First-principles data

[DFT (LDA)] Ga7Sb5As2 (R3m): mean atomic volume = 26.2 Å3/atom
[HSEsol] GaBP₂ (No. 156): mean atomic volume = 15.5 Å3/atom
[HSEsol] InSnSb (P3m1): mean atomic volume = 28.2 Å3/atom
[DFT-r2SCAN] LuSF (P4/nmm): mean atomic volume = 15.3 Å3/atom [experiment: LuSF (R-3m): volume = 18.72 Å³/atom (diffraction)]
[PET-OMAD-S (machine-learned potential)] NaLiSe (P4/nmm): mean atomic volume = 19.7 Å3/atom
[HSEsol] indium monobismuthide (No. 129): mean atomic volume = 29.4 Å3/atom [experiment: volume = 29.88 Å³/atom (diffraction)]
[HSE12s] Ta₂VCo₃ (No. 166): mean atomic volume = 12.8 Å3/atom
[TM] silicon(IV) oxide (No. 9): mean atomic volume = 14.4 Å3/atom [experiment: volume = 14.74 Å³/atom (diffraction)]
[r2SCAN+rVV10] W₂GeP (No. 35): mean atomic volume = 14.4 Å3/atom
[DFT-r2SCAN] YSi₂TaSe₈ (No. 119): mean atomic volume = 25.2 Å3/atom
[PET-OMat-S+D3(BJ) (machine-learned potential)] AgZn2InSe4 (I-42m), -4.5% biaxial strain in the (001) plane: mean atomic volume = 24.3 Å3/atom
[HSE06+D3(BJ)] InGaO₃ (No. 36): mean atomic volume = 12.2 Å3/atom [experiment: InGaO3 (P63/mmc): volume = 11.42 Å³/atom (diffraction)]